Q: What does optB88-vdW give for Ag2Mn3Rh [No. 6] (remark: doubtful: it includes the strain energy of another functional's geometry)?
A: The formation energy is 0.2 eV per atom.

Task: estimate the r²SCAN+D3(BJ) result for Zr4N4AtI3 [No. 2].
Answer: electron effective mass 0.44 electron masses

Task: estimate the MACE-MPA-0 (machine-learned potential) result for VTaCu6Te8 [No. 115].
Answer: shear modulus (Hill average) 20.37 GPa, Young's modulus (Hill average) 49.43 GPa, elastic constant C11 56.62 GPa, elastic constant C12 13.14 GPa, elastic constant C13 16.31 GPa and elastic constant C33 53.63 GPa

Q: What does DFT (PBEsol) give for Al3CoTi4 [No. 8] (+0.5% biaxial strain parallel to (001))?
A: The density of states within about 0.2 eV of the Fermi level is 0.944 states/eV per atom, the energy relative to the unstrained cell is 0.379 meV/atom and the mean in-plane stress, positive in tension is 0.885 GPa.

Task: estimate the r2SCAN meta-GGA result for LaRbSe2 [No. 166] (lattice fixed to that of RbLaS2).
Answer: electron effective mass 0.55 electron masses

Q: What does vdW-DF-C09 give for SnTiPb2O6 [No. 123] (remark: doubtful)?
A: The electron effective mass is 0.71 electron masses.

Q: What does HSE12 give for C6H3F3 [No. 15]?
A: The electron effective mass is 2.79 electron masses.

Q: What does HSE06 hybrid DFT give for ZnAu5 [No. 189] (remark: doubtful: it includes the strain energy of another functional's geometry)?
A: The formation energy is -0.1 eV per atom.

Q: What does MACE-MPA-0 (machine-learned potential) give for Al2Rh4FeIn [No. 123] (remark: not the ground state)?
A: The formation energy is -0.6 eV per atom.

Task: estimate the PET-OMat-S (machine-learned potential) result for Ni3Cu3Mo2 [No. 187].
Answer: volume 12 Å³ per atom

Task: estimate the MS-PBEl result for Sr3HfSnO7 [I4mm] (remark: doubtful: it includes the strain energy of another functional's geometry).
Answer: formation energy -2.8 eV per atom

Q: What does HSE06@PBE give for wurtzite LiBr [P63mc] (at 4.5 GPa)?
A: The calculated smallest direct gap is 6.476 eV.
Experimentally, LiBr (Fm-3m) at ambient pressure has a band gap of 7.6 eV.

Q: What does r2SCAN meta-GGA give for Hf2ZnNi3Al2 [P3m1]?
A: The formation energy is -0.6 eV per atom.

Task: estimate the DFT (PBEsol) result for PbCdTl2S4 [No. 125].
Answer: formation energy -0.3 eV per atom

Task: estimate the rev-vdW-DF2 result for FeCoPCl [Pmm2].
Answer: formation energy -0.2 eV per atom

Task: estimate the TASK result for D019 GaFe3 (+2% axial strain in the [0001] direction).
Answer: magnetic moment 1.9 μB per atom

Q: What does DFT (PBEsol) give for Sn6Au3Pd [No. 156] (-1.6% biaxial strain parallel to (0001))?
A: The energy relative to the unstrained cell is 4.893 meV/atom and the mean in-plane stress, positive in tension is -1.897 GPa.

Q: What does WC give for AlPtCoTa [No. 216]?
A: The magnetic moment is 0.3 μB per atom.

Q: What does r2SCAN meta-GGA give for MoTi2Ge2Si4 [No. 21] (-1.5% biaxial strain parallel to (100))?
A: The lattice constant a is 4.782 Å, the lattice constant b is 8.148 Å, the lattice constant c is 6.450 Å, the density is 5.937 g/cm³, the mean distance to the nearest neighbour is 2.516 Å and the shortest distance from Ge to its first shell of neighbours is 2.555 Å.

Q: What does SevenNet-0 (machine-learned potential) give for Ni3Ir [No. 12]?
A: The bulk modulus is 262 GPa.

Task: estimate the optB88-vdW result for PtMo3B4 [No. 47].
Answer: reflectance at 589 nm 62.58 %, refractive index at 589 nm 3.209, extinction coefficient at 589 nm 4.073, refractive index at 193 nm 1.925 and extinction coefficient at 193 nm 2.338

Q: What does r²SCAN+SOC give for Al2CuIr [No. 67]?
A: The density of states within about 0.2 eV of the Fermi level is 0.076 states/eV per atom.

Q: What does r²SCAN+SOC give for Al2WTi2 [No. 12]?
A: The density of states within about 0.2 eV of the Fermi level is 0.655 states/eV per atom.

Q: What does PET-OMat-S (machine-learned potential) give for Pd4ZrTi2Ge2Si2 [No. 71] (remark: without LO-TO splitting)?
A: The highest zone-center phonon is 377 cm⁻¹.

Q: What does HSE06 hybrid DFT give for ordered Si0.5Sn0.5 [No. 186]?
A: The calculated smallest direct gap is 0.776 eV and the median energy of the optical transitions is 3.774 eV.

Task: estimate the r2SCAN meta-GGA result for CrVTi3N5 [No. 160] ((0001) plane strained biaxially by +2%, remaining dimensions unchanged) (remark: doubtful).
Answer: energy relative to the unstrained cell 14.85 meV/atom and mean in-plane stress, positive in tension 12.29 GPa

Task: estimate the GLLB-SC result for PdSiSe3 [C2/m].
Answer: electron effective mass 0.38 electron masses

Q: What does DFT (PBEsol) give for BaCaNH [P63mc]?
A: The electron effective mass is 2.75 electron masses.

Task: estimate the r2SCAN meta-GGA result for SrAuAs [P-6m2] (at 1 GPa).
Answer: change in volume -1.623 %

Q: What does DFT (PBEsol) give for Cs2GeClBr5 [No. 107]?
A: The electron effective mass is 0.39 electron masses.

Task: estimate the WC result for Ag2Nb [No. 191] (lattice fixed to that of NbCu2).
Answer: density of states within about 0.2 eV of the Fermi level 0.254 states/eV per atom and mean Fermi velocity 7.068 10⁵ m/s

Q: What does DFT-LDA give for Si3NbO8 [No. 65]?
A: The volume is 9 Å³ per atom.